Computed values

Compound & Symmetry & Functional & Remark & Result & measured \\
\hline
Fe4CoNiO8 & No. 160 & r²SCAN+U & - & maximum local moment m_max 3.96 μ_B; saturation magnetisation μ_0M_s 0.86 T; E(lowest non-FM order) − E(FM) -130 meV per magnetic atom & Co0.5Ni0.5Fe2O4 (cubic spinel, Fd-3m): saturation moment per atom 0.3471 μB (nanostructure, 10 K, vibrating sample magnetometry) \\
MnRhIr & I4mm & r2SCAN & - & maximum local moment m_max 3.52 μ_B; saturation magnetisation μ_0M_s 0.00 T; absolute spin polarisation at the Fermi level 0.0 %; E(lowest non-FM order) − E(FM) -351 meV per magnetic atom & - \\
ZnEu2H4Br2 & No. 15 & r2SCAN & - & maximum local moment m_max 6.74 μ_B; saturation magnetisation μ_0M_s 1.02 T; E(lowest non-FM order) − E(FM) 1 meV per magnetic atom & - \\
La2TiVO6 & C2/m & r²SCAN+U & - & maximum local moment m_max 2.01 μ_B; saturation magnetisation μ_0M_s 0.00 T; E(lowest non-FM order) − E(FM) -20 meV per magnetic atom & - \\
GaCuNi3Mn & No. 5 & r2SCAN & - & maximum local moment m_max 3.54 μ_B; saturation magnetisation μ_0M_s 0.00 T; absolute spin polarisation at the Fermi level 0.0 %; E(lowest non-FM order) − E(FM) -77.7 meV per magnetic atom & - \\
Mn2O3 & C2/c & r²SCAN+U+rVV10 & - & maximum local moment m_max 3.28 μ_B; E(lowest non-FM order) − E(FM) -16.9 meV per magnetic atom & Mn2O3 (Pbca): ordered moment 3.1 μB (for Mn, 2 K, neutron powder diffraction) \\
TiMnBr4 & No. 164 & r²SCAN+rVV10 & - & maximum local moment m_max 4.49 μ_B; saturation magnetisation μ_0M_s 0.00 T & - \\
RbPbO2 & R-3m & r2SCAN & - & maximum local moment m_max 0.10 μ_B; saturation magnetisation μ_0M_s 0.04 T; absolute spin polarisation at the Fermi level 29 %; E(lowest non-FM order) − E(FM) 1 meV per magnetic atom & - \\
PdMnRb2Cl6 & No. 123 & r²SCAN+U+rVV10 & - & maximum local moment m_max 4.40 μ_B; saturation magnetisation μ_0M_s 0.00 T; absolute spin polarisation at the Fermi level 0.0 %; E(lowest non-FM order) − E(FM) -62 meV per magnetic atom & - \\
CrMn2Pb2O9 & No. 2 & r²SCAN+U & the magnetic order is undecided & maximum local moment m_max 2.60 μ_B; saturation magnetisation μ_0M_s 0.38 T; E(lowest non-FM order) − E(FM) 0.0 meV per magnetic atom & - \\
Ni6MnV & No. 123 & r²SCAN+rVV10 & - & maximum local moment m_max 3.68 μ_B; absolute spin polarisation at the Fermi level 50 %; E(lowest non-FM order) − E(FM) 9 meV per magnetic atom & - \\
Ti3Sc5C2 & No. 164 & PBE & - & maximum local moment m_max 0.18 μ_B; saturation magnetisation μ_0M_s 0.05 T; absolute spin polarisation at the Fermi level 4 %; E(lowest non-FM order) − E(FM) 5 meV per magnetic atom & - \\